DFT results

## Al1 As1 Ga2 Sb2 in P3m1, (11-20) surface plane, t_film = 4.2 Å
DFT (PBE) results
ionisation energy: 4.93 eV

## NaZnSb in P4/nmm
r2SCAN meta-GGA results
a: 4.421 Å
c-axis lattice parameter: 7.424 Å
density: 4.810 g cm⁻³
average nearest-neighbor distance: 2.916 Å
minimum atomic pair distance r_min: 2.762 Å
observed: a = 4.442 Å